GFN1-xTB (tight binding) predicts that GaB3N2As2 (Pmm2, orthorhombic) (under 8 GPa pressure) (remark: doubtful: it relaxed to a cell whose proportions differ from the given one's by over 8%) has a calculated band gap of 0.0 eV.

GFN1-xTB (tight binding) predicts that TaSi4C3Ge2 (P3m1, trigonal) (remark: without LO-TO splitting) has a highest zone-center phonon frequency of 755 cm⁻¹.

MACE-MPA-0 (machine-learned potential) gives lanthanum scandium aluminum oxide (LaScAl2O6) (I-42m, tetragonal) (remark: without LO-TO splitting) a highest zone-center phonon frequency of 748 cm⁻¹.

PET-OMat-S (machine-learned potential) gives tantalum tungsten oxide (TaW2O8) (Amm2, orthorhombic) (+1.6% [010] uniaxial strain, lateral dimensions fixed) an energy relative to the unstrained cell of 3.961 meV/atom and a uniaxial stress, positive in tension of 6.321 GPa.

EAM (force field) gives Fe2Co3Pt3 (P-4m2) a lowest optical phonon at the zone centre (negative if imaginary) of 88.23 cm⁻¹.

SevenNet-l3i5 (machine-learned potential) predicts that Pb2ZrSnO6 (Cm) has a shear modulus (Hill average) of 55.29 GPa, a Young's modulus (Hill average) of 142.1 GPa, a Poisson's ratio (Hill average) of 0.285, a longitudinal speed of sound in a polycrystal of 4.779 km/s, a transverse speed of sound in a polycrystal of 2.622 km/s and an elastic Debye temperature of 353.9 K.

r2SCAN0 predicts that SnSiO4 (I41md, tetragonal) (lattice fixed to that of GeSiO4) has a calculated smallest direct gap of 7.687 eV.

PET-OMat-S (machine-learned potential) gives iron hafnium niobium oxide (FeHf2NbO8) (Cmm2, orthorhombic) a bulk modulus of 195 GPa.

MACE-MPA-0+D3(BJ) (machine-learned potential) gives indium gallium sulfide (InGaS2) (P-6m2, hexagonal) a shear modulus (Hill average) of 19.95 GPa, a Young's modulus (Hill average) of 49.43 GPa, an elastic constant C11 of 84.61 GPa, an elastic constant C12 of 28.70 GPa, an elastic constant C13 of 4.46 GPa and an elastic constant C33 of 54.14 GPa.

HSE06@PBE predicts that Pt2S3Se (P3m1, trigonal) has a calculated smallest direct gap of 1.372 eV.

DFT-LDA gives scandium bismuth iron oxide (ScBiFe2O6) (R3, rhombohedral) (spin-polarized, FM) a volume of 11 Å³ per atom.

DFT-LDA gives the Fe-Ag compound Fe3Ag (Pm-3m, cubic) a net magnetic moment of 1.7 μB per atom.

DFT-LDA predicts that Cu4In3ScO8 (P2/m) (remark: doubtful: it includes the strain energy of another functional's geometry) has a formation energy of -1.7 eV per atom.

r2SCAN meta-GGA predicts that VNbO4 (Cmmm) (+2% biaxial strain in the (001) plane) has a density of states within about 0.2 eV of the Fermi level of 0.328 states/eV per atom, a spin polarisation near the Fermi level of 94.10 %, a largest spin moment on one atom of 1.783 μB, an energy relative to the unstrained cell of 12.33 meV/atom and a mean in-plane stress, positive in tension of 7.519 GPa.

DFT (PBEsol) predicts that platinum nickel germanide (PtNiGe2) (P21/c, monoclinic) (uniaxial strain ∥ [001]: -2.4%) has a density of states within about 0.4 eV of the Fermi level of 0.313 states/eV per atom, an energy relative to the unstrained cell of 4.348 meV/atom and a uniaxial stress, positive in tension of -3.896 GPa.

DFT (PBEsol) gives cadmium zinc oxide (Cd3Zn2O5) (R-3m, rhombohedral) a density of 7.869 g/cm³, a mean distance to the nearest neighbour of 2.229 Å, a lattice constant a of 3.183 Å, a lattice constant c of 39.54 Å and a mean distance from the Cd site to its 6 nearest neighbours of 2.329 Å.

DFT (PBE) predicts that SnGeS2 (R-3m) (on the lattice of SnGeSe2) has a mean distance to the nearest neighbour of 2.896 Å and a mean distance from the S site to its 6 nearest neighbours of 2.929 Å.

DFT (PBE) predicts that the La-V-Ru compound La5V2Ru3 (I213, cubic) has a largest spin moment on one atom of 1.650 μB.

DFT-LDA gives strontium zinc antimonide (SrZn2Sb2) (P-3m1, trigonal) (under 4 GPa pressure) (remark: doubtful) a density of states within about 0.2 eV of the Fermi level of 0.049 states/eV per atom.

rigid-ion Morse (force field) gives TiGeO4 (F-43m, cubic) (under 1.5 GPa pressure) a volume of 22 Å³ per atom.

SevenNet-l3i5 (machine-learned potential) gives Mn3FeSb4 (P2/m) a formation energy of 0.0 eV per atom.

PET-OMAD-S (machine-learned potential) gives cubic aluminum antimonide a shear modulus (Hill average) of 29.41 GPa, a Young's modulus (Hill average) of 73.14 GPa, an elastic constant C11 of 74.47 GPa, an elastic constant C12 of 34.09 GPa, an elastic constant C44 of 37.84 GPa and a Poisson's ratio (Hill average) of 0.244. In the lab, AlSb (F-43m) shows a shear modulus of 32.5 GPa (isotropic average), a Young's modulus of 79.4 GPa (zincblende, isotropic polycrystal average), a C11 of 89.4 GPa (300 K), a C12 of 44.27 GPa (single crystal, 300 K), a C44 of 40.76 GPa (single crystal, 298 K) and a Poisson's ratio of 0.268 (isotropic average of measured elastic constants).

PET-OMat-S (machine-learned potential) predicts that CuAu-ordered GaAlAs2 (P-4m2) has a formation energy of -0.4 eV per atom.

r2SCAN meta-GGA predicts that pyrite-type PtBi2 (Pa-3) has a density of states within about 0.4 eV of the Fermi level of 0.328 states/eV per atom.